crystal	space group	system	functional	remark	volume [Å³ per atom]	experiment
CdSnZn2Te4	I-4	+0.75% biaxial strain in the (001) plane	DFT (r2SCAN)	-	34.2	-
AuCu5	Pmmn, no. 59	uniaxial strain ε = -0.75% along [001]	EAM (force field)	-	12.5	-
CoPd4Zn	P4/mmm, no. 123	under 12 GPa pressure	DFT (LDA)	-	12.6	-
TaPt2Al2Ge	I4/mmm, no. 139	-	DFT (PBEsol)	-	15.1	-
Cs2AgSiBr5Cl	I4mm, no. 107	-	DFT (LDA)	-	28.4	-
ordered Zr1.5Ti1.5Ir	R32, no. 155	-	r2SCAN+rVV10	-	17.6	-
Pb2Cd4Se3Te3	Cm	at 4.5 GPa	DFT (PBEsol)	-	28.2	-
B2PAs	I-42d	-0.8% uniaxial strain along [001]	DFT (r2SCAN)	-	12.6	-
Pt2Cu3Au3	Pm	Pm order with 33% unlike pairs	DFT (PBEsol)	-	14.7	-
W3MoO12	I4mm	at 6 GPa	CHGNet 0.3.0 (machine-learned potential)	-	14.0	-
Nb2WCo5	Imm2, no. 44	-	DFT (r2SCAN)	-	12.6	-
Ti6VAl5	P2/m, no. 10	-	DFT (r2SCAN)	-	15.9	-
hexagonal mercury oxide	-	uniaxial strain ε = -1% along [11-20]	PET-OMAD-S+D3(BJ) (machine-learned potential)	-	15.3	unstrained HgO (Imm2): volume = 16.13 Å³/atom (diffraction)
ordered TiPdGe0.5Si0.5	Pmc21, no. 26	-	PET-OMat-S (machine-learned potential)	-	15.4	-
AgPtB	P-3m1, no. 164	uniaxial strain ε = -3% along [11-20]	PET-OMAD-S (machine-learned potential)	-	13.0	-
ordered Cd0.25Mg0.5Zn0.25Te	Pmm2, no. 25	-	DFT (r2SCAN)	-	32.7	-
Ge2Bi2Te5	P1, no. 1	P1 ordered phase, 56% dissimilar pairs	hybrid DFT (HSE06)	-	33.3	-
SbNi2GaO6	R3, no. 146	-	DFT (PBEsol)	-	10.2	-
ordered GaTe0.5S0.5	P4/mmm, no. 123	-	AM05	-	21.6	-
CsPdBr3	P63/mmc, no. 194	-	DFT (PBEsol)	-	28.9	-
W3NbSe8	P-6m2	-	r2SCAN+D3(BJ)	-	20.9	-
ordered Hf0.5Ti0.5Zr2Si2	P4/m, no. 83	(001)-plane biaxial strain: -2%	HSE03	-	17.6	-
Ge3P4	P-43m	-	DFT (PBEsol)	-	19.7	-
Hg2ZnSSe2	Cmc21	-	PET-MAD-S 1.6 (machine-learned potential)	-	25.9	-
GeSb4STe6	P-3m1, no. 164	-	rev-vdW-DF2	-	30.4	-
PbMn2F6	P-31m, no. 162	ferromagnetic	optB88-vdW	-	15.6	-
Zr3Pd3Al2Ga	Amm2, no. 38	Amm2 ordered phase, 33% dissimilar pairs	DFT (r2SCAN)	-	17.6	-
Au8In	I4/mmm, no. 139	uniaxial strain ε = -2.25% along [110]	PET-OMat-S (machine-learned potential)	-	18.3	-
Cd4MnPd5	P4/mmm	spins ferromagnetic	DFT (PBEsol)	-	16.1	-
Nb2CrFe3	P63/mmc, no. 194	uniaxial strain ε = +1.2% along [0001]	DFT (r2SCAN)	doubtful	13.8	-
14H-carborundum	-	-	DFT (PBEsol)	-	10.3	volume = 10.35 Å³/atom (diffraction)
Sc2Ge2Te7	C2/m, no. 12	-	DFT (r2SCAN)	-	35.0	-